DFT results

O (P42/mnm), under 4 GPa by rev-vdW-DF2 → cell volume per atom 13.1 Å^3/atom
In3Ga2Sb4As (I-4m2) by PET-OMat-S (machine-learned potential) → cell volume per atom 32.5 Å^3/atom
ZrGeO4 (Cmmm) by r2SCAN → cell volume per atom 11.1 Å^3/atom; vs experiment: ZrGeO4 (I41/a): volume 10.41 Å³/atom (diffraction)
IrAuF6 (R-3) by LDA (remark: doubtful) → cell volume per atom 12.6 Å^3/atom
La4MgIn3 (R-3m) by rev-vdW-DF2 → cell volume per atom 31.1 Å^3/atom
ordered Hf0.5Zr0.25Ti0.25N (Pmmm) by r2SCAN → cell volume per atom 11.2 Å^3/atom
Ti2FeNi9 (P4/mmm) by MACE-MPA-0 (machine-learned potential) → cell volume per atom 11.6 Å^3/atom
HfWN2 (P-6), (10-10) plane strained biaxially by +0.8% by PBEsol → cell volume per atom 11.5 Å^3/atom
stannite Cu2HgSnS4 by PBEsol → cell volume per atom 20.9 Å^3/atom
C22F14 (C2/m), at 8 GPa by optPBE-vdW → cell volume per atom 10.0 Å^3/atom; vs experiment: C22F14 (C2/m) at ambient pressure: volume 12.50 Å³/atom (diffraction)
BiSeCl (P21/m) by PET-MAD-S 1.6+D3(BJ) (machine-learned potential) → cell volume per atom 29.8 Å^3/atom
Cu2SbSn (Cmmm) by PET-OMat-S (machine-learned potential) (remark: doubtful: it relaxed to a cell whose proportions differ from the given one's by over 8%) → cell volume per atom 19.2 Å^3/atom
AgInSeTe (R3m), (0001) plane strained biaxially by -1.2% by PBEsol → cell volume per atom 29.9 Å^3/atom
ordered MgPt2Al0.5Ga1.5 (C2/c) by r2SCAN → cell volume per atom 16.7 Å^3/atom
Ti3Re8Al (P3m1), (0001) plane strained biaxially by -1.5% by PBEsol → cell volume per atom 15.6 Å^3/atom
NiPd3InSn (P3m1) by PBEsol → cell volume per atom 15.8 Å^3/atom
K2TeCl4I2 (I4/m) by PBEsol → cell volume per atom 33.6 Å^3/atom
ScAl2BN4 (R3m) by r2SCAN → cell volume per atom 10.3 Å^3/atom
Sr3Ga3Ge2NbO14 (P321) by PBEsol → cell volume per atom 13.4 Å^3/atom
ZrMoSi (Pnma), (100) plane strained biaxially by -1% by PBEsol → cell volume per atom 16.3 Å^3/atom
BaSiN2 (I-42d) by HSE06 → cell volume per atom 14.3 Å^3/atom; vs experiment: BaSiN2 (Cmce): volume 15.09 Å³/atom (150 K, diffraction)
Na2CdBr4 (Cmmm) by r2SCAN → cell volume per atom 29.1 Å^3/atom
TlInMnSnI6 (R3) by PET-OMat-S (machine-learned potential) → cell volume per atom 41.8 Å^3/atom
NaBa2O6Cl (Fm-3m) by rSCAN → cell volume per atom 12.9 Å^3/atom
Ba2MnSO6 (P4/mmm) by MACE-MPA-0 (machine-learned potential) (remark: not the ground state) → cell volume per atom 13.3 Å^3/atom
Sn3Zr2SSe9 (P3m1), uniaxial strain ε = +1.5% along [11-20] by r2SCAN+D3(BJ) → cell volume per atom 25.8 Å^3/atom
TiSnPtTe6 (R3) by rev-vdW-DF2 → cell volume per atom 28.4 Å^3/atom
Ti2SnSe6 (P-31m), under 0.5 GPa by rev-vdW-DF2 → cell volume per atom 22.9 Å^3/atom
MnFe3 (P63/mmc) by PET-OMat-S (machine-learned potential) → cell volume per atom 10.2 Å^3/atom
ordered LaPtSi0.5Ge1.5 (Amm2) by r2SCAN → cell volume per atom 20.8 Å^3/atom
TaWMo3 (Cm), -2.4% biaxial strain in the (001) plane by EAM (force field) → cell volume per atom 15.7 Å^3/atom
Co2Ag (I4/mcm) by PBEsol → cell volume per atom 13.8 Å^3/atom